Computed values

crystal, space group, case, method, remark, highest-frequency Γ mode without LO–TO splitting [cm⁻¹], observed
TeSe, P3221, +1.6% biaxial strain in the (0001) plane, r²SCAN+rVV10, without LO-TO splitting, 184, -
Sb₂SeTe₂, -, nanosheet, LDA, without LO-TO splitting, 189, -
PAsO4, Pnma, "-2.4% biaxial strain in the (001) plane, other dimensions held", PBE+D3(BJ), without LO-TO splitting, 1214, -
3R-MoSSe, -, -, PBE+D3(BJ), without LO-TO splitting, 437, "MoSSe (Janus 2H-type monolayer, P3m1): highest zone-centre phonon = 441 cm⁻¹ (monolayer, 298 K, Raman)"
CsRbSnI₆, #216, -, GGA-PBEsol, without LO-TO splitting, 159, -
TaNbC2, Pmm2, -, MACE-MPA-0 (machine-learned potential), without LO-TO splitting, 505, -
NaBrF2, R-3m, -, PBEsol+D3(BJ), without LO-TO splitting, 490, -
γ-InSe, R3m, at 3 GPa, PBE+D3(BJ), without LO-TO splitting, 236, "InSe (gamma (layered), R3m) at ambient pressure: highest zone-centre phonon = 227 cm⁻¹ (Raman)"
R8 silicon, #148, (0001) plane strained biaxially by -2%, r²SCAN, without LO-TO splitting, 503, "unstrained Si (diamond, Fd-3m): highest zone-centre phonon = 15.56 THz (Raman spectroscopy)"
indium(I) bromide (InBr), #63, -, GGA-PBE, without LO-TO splitting, 87, -
CsRbBiTlCl₆, #216, -, rev-vdW-DF2, without LO-TO splitting, 262, -
ordered BaHg₀.₅Zn₀.₅O₂, #123, -, PBE+D3, without LO-TO splitting, 587, -
cesium calcium hydride (CsCaH₃), #221, -, r²SCAN+D4, without LO-TO splitting, 1027, -
AgYO₂, #194, (112̄0) plane strained biaxially by -0.5%, GGA-PBEsol, without LO-TO splitting, 662, -
GeSi7, P3m1, -, GFN1-xTB (tight binding), without LO-TO splitting, 444, -
hexagonal boron nitride, -, at 4 GPa, rev-vdW-DF2, without LO-TO splitting, 1368, "BN (hexagonal, AA' stacking, P63/mmc) at ambient pressure: highest zone-centre phonon = 1366 cm⁻¹ (Raman spectroscopy)"